Calculated properties

HSE run on hexagonal MnGeN₂ in P6₃/mmc finished: calculated E_g = 0.00 eV [measured: MnGeN2 (Pna21): band gap 2.5 eV (powder, diffuse reflectance)]
GGA-PBEsol run on tetragonal Nb₄Mn in I4/m finished: frequency of the lowest Γ-point optical mode (negative values denote imaginary frequencies) = 155.9 cm⁻¹
GGA-PBEsol run on monoclinic RuPSe in P2₁/c, +2.25% biaxial (001) strain at constant perpendicular cell length (remark: without LO-TO splitting) finished: highest phonon wavenumber at q = 0 (without LO–TO splitting) = 360 cm⁻¹
HSE run on Ba2InTaO6 in Fm-3m finished: frequency of the lowest Γ-point optical mode (negative values denote imaginary frequencies) = 57.14 cm⁻¹
optPBE-vdW run on orthorhombic Cd₃Zn₂Se₄Te in Imm2 (remark: doubtful: the gap is so narrow that the bands may be inverted) finished: conduction-band effective mass = 0.05 m₀
LDA run on 2H β-GaSe finished: frequency of the lowest Γ-point optical mode (negative values denote imaginary frequencies) = 21.84 cm⁻¹
HSE run on CaMgCu in I4mm finished: C33 = 54.66 GPa, C44 = 23.30 GPa, Hill-averaged Poisson ratio = 0.242, longitudinal sound velocity v_l (polycrystalline) = 4.680 km/s, isotropic aggregate V_S = 2.731 km/s, Debye temperature from elastic wave velocities = 316.5 K
PET-OMat-S (machine-learned potential) run on orthorhombic HZnOF in Pnma, applied [100]–[010] shear of +3% finished: frequency of the lowest Γ-point optical mode (negative values denote imaginary frequencies) = 57.32 cm⁻¹